Simulation summary

When Si₅Sn (P3m1, no. 156) is calculated with r2SCAN meta-GGA, the volume per atom is 22 A^3/atom.

When AsCu₃S₃Se (Cm, no. 8) is calculated with DFT (PBEsol), the volume per atom is 19 A^3/atom.

We ran r2SCAN meta-GGA on Ag3VSSe3 (R3m) and found that its directional harmonic mean hole mass ⟨1/mh*⟩⁻¹ is 0.668 mₑ, its Voigt–Reuss–Hill shear modulus is 8.42 GPa, its modulus of elasticity (Hill average) is 22.47 GPa, its elastic stiffness constant C11 is 31.67 GPa and its elastic stiffness constant C12 is 14.77 GPa.

When Ge₇Se₆Te (C2/m, no. 12) is calculated with r2SCAN meta-GGA (remark: doubtful: the gap is so narrow that the bands may be crossed or inverted), the calculated smallest valence-to-conduction band gap at the same k-point is 0.088 eV.

When CO₂ (Pbcn, no. 60) is calculated with r2SCAN+rVV10, the CBM effective mass is 0.71 mₑ.

In the lab, Ge2N2O (Cmc21) shows a volume of 13.68 Å³/atom (diffraction). We ran r2SCAN+rVV10 on Ge₂N₂O (Imm2, no. 44) and found that its volume per atom is 14 A^3/atom.

When Cd₂HgS₂Te (Cm, no. 8) is calculated with HSE06 hybrid DFT, the calculated smallest valence-to-conduction band gap at the same k-point is 0.915 eV.

When Mg₂MoN₄W (P6̄m2, no. 187) is calculated with SCAN+rVV10, the directional harmonic mean hole mass ⟨1/mh*⟩⁻¹ is 0.388 mₑ.